Simulation summary

Q: What does HSE06 hybrid DFT give for Co2HfGa (P4/mmm) (+1.5% biaxial strain in the (001) plane)?
A: The theoretical band gap is 0.0 eV.

Task: estimate the HSE06 hybrid DFT result for triclinic SnGe7Si4 (#1) (+0.8% biaxial strain in the (001) plane).
Answer: theoretical band gap 0.8 eV

Task: estimate the DFT (PBEsol) result for orthorhombic BaSnSSe (#25) (on the lattice of SrSnSSe).
Answer: theoretical band gap 0.2 eV

Task: estimate the optB88-vdW result for tetragonal HfTaGe (#139).
Answer: theoretical band gap 0.0 eV

Task: estimate the HSE06 hybrid DFT result for In2SSe2 (Cm).
Answer: theoretical band gap 1.2 eV

Q: What does DD-r2SCANH give for CsTl2InBr4 (P2/m) (on the lattice of RbTl2InBr4)?
A: The theoretical band gap is 3.5 eV.

Q: What does HSE06 hybrid DFT give for tetragonal LaSnN (#129) (on the lattice of LaSnO)?
A: The theoretical band gap is 0.0 eV.

Q: What does WC give for trigonal TiW2CN2 (#156)?
A: The theoretical band gap is 0.0 eV.

Task: estimate the r2SCANh result for monoclinic Cs4IrO4 (#12).
Answer: theoretical band gap 1.8 eV

Task: estimate the sX-LDA result for HfZrPtSe6 (P3m1) (-1% biaxial strain in the (0001) plane) (remark: doubtful: the gap is so narrow that the bands may be crossed or inverted).
Answer: theoretical band gap 0.1 eV

Q: What does DFT-LDA give for tetragonal Zn5GaSn (#123)?
A: The theoretical band gap is 0.0 eV.

Task: estimate the HSE06 hybrid DFT result for tetragonal GaAlNSb (#115).
Answer: theoretical band gap 0.0 eV

Q: What does r2SCAN0 give for Cs3RbAu2P2 (Pm) (+1.5% biaxial strain in the (001) plane)?
A: The theoretical band gap is 2.2 eV.

Q: What does HSE06 hybrid DFT give for tetragonal AgHI2 (#140)?
A: The theoretical band gap is 2.0 eV.

Q: What does HSE03+SOC give for monoclinic Ru2PtCuAl2 (#5)?
A: The theoretical band gap is 0.0 eV.

Task: estimate the vdW-DF3-opt2 result for rhombohedral KSr2O6I (#148) (-0.75% biaxial strain in the (11-20) plane).
Answer: theoretical band gap 2.8 eV

Q: What does r2SCAN meta-GGA give for tetragonal FeMn3Al2 (#123)?
A: The theoretical band gap is 0.0 eV.

Task: estimate the HSE06 hybrid DFT result for hexagonal Ta3Ti2CN4 (#187) (on the lattice of Ta3V2CN4).
Answer: theoretical band gap 0.0 eV

Task: estimate the HSE06 hybrid DFT result for cubic Li3TaTe4 (#215).
Answer: theoretical band gap 2.5 eV

Q: What does HSE06 hybrid DFT give for GaAl3N4 (C2/m) (-2% biaxial strain in the (001) plane)?
A: The theoretical band gap is 4.6 eV.
In experiments on GaAl3N4 (alloy, P63mc), the band gap is 5.2 eV (film, doped, 295 K, photoluminescence).

Q: What does HSE03 give for tetragonal CaNiPN (#129)?
A: The theoretical band gap is 0.0 eV.

Task: estimate the DD-RSH-CAM result for monoclinic Cs2BaCd2O4 (#12).
Answer: theoretical band gap 4.1 eV

Task: estimate the DFT (PBEsol) result for TaNb2TiN4 (P3m1) (on the lattice of TaNb2VN4).
Answer: theoretical band gap 0.0 eV

Q: What does DFT-LDA give for monoclinic SrCa5O6 (#12) (-1% biaxial strain in the (001) plane)?
A: The theoretical band gap is 3.3 eV.

Q: What does AM05 give for tetragonal Na3H2F (#139)?
A: The theoretical band gap is 3.8 eV.

Q: What does r2SCAN+D3(BJ)-ATM give for trigonal Mg2Pd3Sn (#164)?
A: The theoretical band gap is 0.0 eV.

Task: estimate the HSE06 hybrid DFT result for orthorhombic Ca2MgAu (#65).
Answer: theoretical band gap 0.0 eV

Task: estimate the vdW-DF-cx result for orthorhombic SrSnO3 (#74) (+4.5% shear strain between [001] and [100]).
Answer: theoretical band gap 1.9 eV
In the lab, unstrained SrSnO3 (orthorhombic perovskite, Pnma) shows a band gap of 4.27 eV (indirect).

Q: What does HSE06 hybrid DFT give for AgSc2Au (Fm-3m)?
A: The theoretical band gap is 0.0 eV.

Task: estimate the DFT-LDA result for orthorhombic InVO4 (#63) (+1.5% biaxial strain in the (100) plane).
Answer: theoretical band gap 3.1 eV

Task: estimate the GW (G₀W₀@PBEsol) result for InGaBP3 (P3m1) (-3% uniaxial strain along [0001], other dimensions held).
Answer: theoretical band gap 0.7 eV

Q: What does DFT (PBEsol) give for kesterite Cu2ZnGeS4 (#82) (+2% biaxial strain in the (100) plane)?
A: The theoretical band gap is 0.5 eV.
Experiment gives unstrained Cu2ZnGeS4 (I-4) a band gap of 2.25 eV (single crystal, spectroscopic ellipsometry at room temperature).